MgGaTlSe2Te2 [#5] by PET-MAD-S 1.6 (machine-learned potential) → V/N 31 Å3/atom
Lu2Hf2O5Se2 [#139] by DFT (LDA) → V/N 16 Å3/atom
CdGaAlSTe3 [#1] by PET-MAD-S 1.6+D3(BJ) (machine-learned potential) → V/N 30 Å3/atom
intermetallic CuRh2 [#164] by DFT-r2SCAN → V/N 13 Å3/atom
intermetallic CrCu3 [#225] by vdW-DF-cx (remark: not the ground state) → V/N 12 Å3/atom
Sn6SeTe5 [#12] by DFT-PBEsol → V/N 30 Å3/atom
Hf2ZrGa3 [Cmmm], +2.25% biaxial strain in the (001) plane by MACE-MPA-0 (machine-learned potential) → V/N 19 Å3/atom
scandium thallium indium sulfide Sc6Tl2InS3 [#12] by r2SCAN+rVV10 → V/N 21 Å3/atom
tantalum zirconium nitride TaZrN2 [#189] by DFT-r2SCAN → V/N 11 Å3/atom
SeO2 [P42/mbc] by SCAN+rVV10 → V/N 14 Å3/atom; vs measured: volume = 14.75 Å³/atom (286 K, diffraction)
titanium molybdenum tungsten boride Ti3Mo2WB6 [#5] by MS0 → V/N 10 Å3/atom
ordered K0.5Na0.5CuSe [#164], -1% biaxial strain in the (0001) plane by DFT-HSE06 → V/N 22 Å3/atom